Computed values

Compound & Space group & Theory & Remark & Energy of formation [eV per atom] & observed \\
\hline
trigonal ZrWAlC & P3̄m1 & BEEF-vdW & - & -0.3 & - \\
monoclinic CsKBe₂Br₆ & Cm & hybrid DFT (HSE06) & - & -1.5 & - \\
ilmenite-type ZnMnO₃ & - & hybrid DFT (HSE06) & - & -1.6 & - \\
trigonal Hg₂Zn₄Se₃Te₃ & P3m1 & OFR2 & - & -0.4 & - \\
tetragonal CsCaH₂F & P4/mmm & DFT (r2SCAN) & - & -1.6 & - \\
Ge6STe5 & P-3m1 & DFT (r2SCAN) & - & 0.0 & - \\
orthorhombic InAlPAs & Pmm2 & r²SCAN+D4 & - & -0.5 & - \\
orthorhombic SrYPtGa & Amm2 & DFT-PBEsol & - & -0.7 & - \\
KGaBr3 & C2/m & DFT (r2SCAN) & - & -1.5 & - \\
orthorhombic Y₂TiIn₂ & Immm & DFT (r2SCAN) & - & -0.4 & - \\
tetragonal CaSc₂Ni₃ & P4/mmm & PET-OMat-S (machine-learned potential) & - & -0.4 & - \\
V2Ir3Al & P4/mmm & optB88-vdW & doubtful: it includes the strain energy of another functional's geometry & -0.6 & - \\
A15 V₃Ga & Pm3̄n & hybrid DFT (HSE06) & - & -0.2 & - \\
monoclinic Ta₂Nb₃W & Cm & revTPSS & doubtful: it includes the strain energy of another functional's geometry & 0.0 & - \\
tetragonal WNi₃In₂ & P4/mmm & AM05 & - & 0.0 & - \\
yuanjiangite (AuSn) & - & hybrid DFT (HSE06) & - & -0.1 & formation enthalpy -30.5 kJ/mol (at 273 K, by metal solution calorimetry) \\